MACE-MPA-0 (machine-learned potential) run on NbO2 (niobium dioxide) (space group I4_1/amd) finished: energy difference ΔE with respect to the C2/m phase = -26.08 meV atom⁻¹
PET-MAD-S 1.6+D3(BJ) (machine-learned potential) run on In6AlAs7 (indium aluminum arsenide) (space group R3m) finished: C44 = 22.41 GPa, polycrystalline Poisson's ratio ν (Hill average) = 0.311, empirical Vickers hardness estimate = 3.902 GPa, longitudinal sound velocity vl (polycrystalline) = 4.172 km s⁻¹, transverse acoustic velocity vT in polycrystalline form = 2.184 km s⁻¹, elastic-constant Debye temperature TD = 242.0 K
GFN1-xTB (tight binding) run on Ge (germanium) (space group P4_32_12) finished: longitudinal sound velocity vl (polycrystalline) = 4.521 km s⁻¹, transverse acoustic velocity vT in polycrystalline form = 2.667 km s⁻¹, elastic-constant Debye temperature TD = 312.2 K [lab value: Ge (Fd-3m): longitudinal speed of sound = 5.18 km/s (293 K), transverse speed of sound = 3.26 km/s, Debye temperature = 366 K]
r2SCAN run on ordered Hf0.75Zr0.25Se2, 2D sheet, εxx = +6%, other strain components zero, x ∥ shortest lattice vector finished: directional harmonic mean hole mass ⟨1/mh*⟩⁻¹ = 0.206 mₑ
HSE06 run on sulvanite-type Cu3TaSe4 (space group P-43m), -1.5% uniaxial strain along [111] finished: computed Eg (direct) = 2.986 eV
rev-vdW-DF2 run on RuAsBr (space group P-6m2) finished: net magnetization = 0.55 Bohr magnetons per atom
PBEsol run on Ba2ZrTiO6 (barium zirconium titanium oxide) (space group P4mm) finished: a-axis lattice constant = 5.747 Å, lattice constant c = 4.180 Å, density ρ = 6.130 g/cm³, mean NN distance = 2.139 Å
MACE-MPA-0 (machine-learned potential) run on Sc2Ru3Ni3C2 (scandium ruthenium nickel carbide) (space group P-4m2), (001)-plane biaxial strain: +1% finished: strain-induced change in total energy = 2.751 meV atom⁻¹, average of the two in-plane principal stresses (tension taken as positive) = 3.397 GPa
SCAN run on Ga8SnGeO16 (space group P-1), (010)-plane biaxial strain: -2% (remark: doubtful) finished: directional harmonic mean hole mass ⟨1/mh*⟩⁻¹ = 3.161 mₑ
PBEsol run on wurtzite boron nitride, uniaxial strain ∥ [0001]: -1.5% finished: computed band gap = 4.98 eV [lab value: unstrained BN (hexagonal, P63/mmc): band gap = 5.97 eV (bulk)]
r2SCAN run on ordered Si0.5Ge2.5N4 (space group Pm), (001)-plane biaxial strain: +1.6% finished: a-axis lattice constant = 8.093 Å, length of lattice vector b = 3.101 Å, lattice constant c = 7.936 Å, density ρ = 4.875 g/cm³, mean NN distance = 1.815 Å, distance from silicon to the closest atom in its first coordination shell = 1.735 Å
MACE-MPA-0 (machine-learned potential) run on α-quartz silica (space group P3_221) finished: mean atomic volume = 13.4 A^3/atom [lab value: volume = 12.57 Å³/atom (diffraction)]
PBE run on Sr2TiNbO6 (strontium titanium niobium oxide) (space group P4/mmm) finished: a-axis lattice constant = 4.007 Å, lattice constant c = 8.007 Å, density ρ = 5.322 g/cm³, mean NN distance = 2.149 Å, distance from strontium to the closest atom in its first coordination shell = 2.746 Å, longest center-to-vertex distance in the Sr coordination polyhedron = 2.921 Å
PBE run on YAl2N3 (yttrium aluminum nitride) (space group Cmc2_1), uniaxial strain ∥ [010]: +1% finished: directional harmonic mean hole mass ⟨1/mh*⟩⁻¹ = 1.341 mₑ
PBEsol run on In5AlP6 (space group Cm), -3% uniaxial strain along [001] finished: mean atomic volume = 24.1 A^3/atom
LDA run on ordered HgS0.75Te0.25 (space group I-42m), I-42m configuration finished: ΔE relative to the P-4m2 configuration = -3.783 meV atom⁻¹
LDA run on Al2NP (space group R3m), -2.4% biaxial strain in the (0001) plane finished: computed band gap = 0.00 eV
PET-MAD-S 1.6 (machine-learned potential) run on B2 BeNi, (001)-plane biaxial strain: -0.8% (remark: without LO-TO splitting) finished: highest-frequency Γ mode without LO–TO splitting = 504 cm⁻¹
r2SCAN run on MnFe2Ni9 (space group P-3m1) finished: computed band gap = 0.00 eV
PBE run on Li6Hf2O7 (lithium hafnium oxide) (space group C2/c), (001)-plane biaxial strain: +3% finished: strain-induced change in total energy = 13.79 meV atom⁻¹, average of the two in-plane principal stresses (tension taken as positive) = 7.046 GPa
PBE+D3(BJ)+U run on orthorhombic ZnSiN2 (space group Pna21), +1% biaxial strain in the (001) plane finished: effective mass of electrons = 0.34 mₑ
LDA run on FeSi (iron monosilicide) (space group P2_13), in the unit cell of RuSi finished: net magnetization = 0.45 Bohr magnetons per atom [lab value: unstrained FeSi (phase not stated): saturation moment per atom = 0.1 μB (5 K, disordered alloy, per Fe atom, magnetisation measurements)]
PET-OMAD-S (machine-learned potential) run on ordered CdS0.75Se0.25 (space group Pm) finished: mean atomic volume = 25.5 A^3/atom
GW (G0W0@PBE) run on rock salt aluminum nitride, (110)-plane biaxial strain: -4.5% finished: computed band gap = 5.08 eV [lab value: unstrained AlN (wurtzite, P63mc): band gap = 6.0 eV (300 K)]
PBE run on La-Cr-In compound La4CrIn (space group F-43m) finished: mean atomic volume = 31.2 A^3/atom
r2SCAN run on hexagonal tungsten disilicide (space group P6_222), (10-10)-plane biaxial strain: +0.75% finished: computed Eg (direct) = 0.783 eV
PBEsol+D3 run on Ruddlesden-Popper strontium orthostannate (space group I4/mmm), (001)-plane biaxial strain: -0.5% finished: effective mass of electrons = 0.35 mₑ
PBEsol run on cubic rubidium zinc fluoride finished: a-axis lattice constant = 4.111 Å, density ρ = 4.969 g/cm³, mean NN distance = 2.226 Å, distance from fluorine to the closest atom in its first coordination shell = 2.055 Å, longest center-to-vertex distance in the F coordination polyhedron = 2.055 Å [lab value: a = 4.11 Å (cubic perovskite, low-temperature phase)]
HSE06 run on orthorhombic silicon diselenide (space group Ibam) finished: computed band gap = 2.44 eV [lab value: SiSe2 (phase not stated): band gap = 2.4 eV]
HSE06 run on ordered Ge0.5Sn2.5N4 (space group Pm) finished: computed band gap = 1.70 eV
r2SCAN run on La-Pd compound LaPd5 (space group P6/mmm), (0001)-plane biaxial strain: +3% finished: a-axis lattice constant = 5.508 Å, lattice constant c = 4.350 Å, density ρ = 9.747 g/cm³, mean NN distance = 2.775 Å, distance from palladium to the closest atom in its first coordination shell = 2.694 Å, longest center-to-vertex distance in the Pd coordination polyhedron = 2.754 Å [lab value: unstrained LaPd5 (P6/mmm): a = 5.3, c = 4.431 Å (diffraction)]
PET-OMat-S (machine-learned potential) run on InGa2P2Sb (space group Imm2) finished: lowest optical-branch frequency at the BZ center (negative for an imaginary mode) = 52.97 cm⁻¹